Computed values

With SG4, we obtain for ScAlSi (P-62m) a formation energy per atom of -0.63 eV per atom.
With GGA-PBEsol, we obtain for ordered PbS₀.₂₅Se₀.₅Te₀.₂₅ (R3m) (+1.5% (112̄0) biaxial strain) an average volume per atom of 29.4 A^3/atom.
With PET-OMat-S (machine-learned potential), we obtain for lanthanum tantalate (LaTaO₄) (I4₁/a) (+3.6% (001) biaxial strain) an average volume per atom of 15.0 A^3/atom. Experiment gives unstrained LaTaO4 (Cmc21) a volume of 13.70 Å³/atom (diffraction).
Calculations on TiTaNb₄N₆ (P6̄m2) with r²SCAN yield a phonon resistivity ρph perpendicular to c at T = 300 K of 33.27 μΩ cm, a phonon-limited electrical resistivity ρc at 300 K of 34.90 μΩ cm, an EPC constant λ of 0.282 and a mean free path of electrons at 300 K of 9.859 nm.